| compound | symmetry | lab value | functional | remark | result |
|---|---|---|---|---|---|
| BeMg3S4 | No. 215 | - | PET-OMat-S+D3(BJ) (machine-learned potential) | - | Hill-averaged Poisson ratio 0.334; longitudinal sound velocity vl (polycrystalline) 6.801 km s⁻¹; polycrystalline shear wave velocity 3.399 km s⁻¹; elastic Debye temperature θD 418.8 K |
| Ta2AlB | No. 194 | - | DFT (PBEsol) | - | lowest zone-centre optic mode frequency (negative when imaginary) 64.64 cm-1; 300 K lattice-scattering resistivity in the basal plane 11.72 μΩ cm; phonon-limited electrical resistivity ρc at 300 K 12.55 μΩ cm; e-ph coupling constant 0.177; electron mean free path at 300 K 17.56 nm |
| Rb2LiScF6 | No. 225 | - | DFT (PBEsol) | without LO-TO splitting | highest optical phonon frequency at Γ 492 cm-1 |
| Pt2CuAl | No. 123 | - | hybrid DFT (HSE06) | - | ΔHf -0.85 eV per atom |
| Sc4SnC2Sb | No. 187 | - | hybrid DFT (HSE06) | - | elastic constant C33 195.8 GPa; elastic constant C44 61.70 GPa; Hill-averaged Poisson ratio 0.244; longitudinal sound velocity vl (polycrystalline) 6.110 km s⁻¹; polycrystalline shear wave velocity 3.553 km s⁻¹; elastic Debye temperature θD 447.8 K |
| Ca2MgO3 | P-3m1 | - | N12 | - | elastic Debye temperature θD 683.4 K |
| InAl2BP4 | R3m | - | GFN1-xTB (tight binding) | - | mean atomic volume 20.4 Å3/atom |
| InAl4PAs4 | No. 160 | - | GFN1-xTB (tight binding) | - | mean atomic volume 22.5 Å3/atom |
| CsRbV2N4 | No. 216 | - | SCAN | - | ΔHf -0.97 eV per atom |
| MgGa2Se4 | No. 227 | MgGa2Se4 (defect chalcopyrite-like, tetragonal, I-4): band gap = 2.96 eV (powder, 300 K, UV-Vis-NIR diffuse reflectance) | GW (G0W0@r2SCAN) | - | calculated minimum direct band gap 1.681 eV |
| TiPt8 | No. 139 | - | SevenNet-0 (machine-learned potential) | without LO-TO splitting | highest optical phonon frequency at Γ 154 cm-1 |
| ZnO | I4cm | ZnO (P63mc): band gap = 3.2 eV (300 K) | hybrid DFT (HSE06) | - | calculated E_gap 2.63 eV |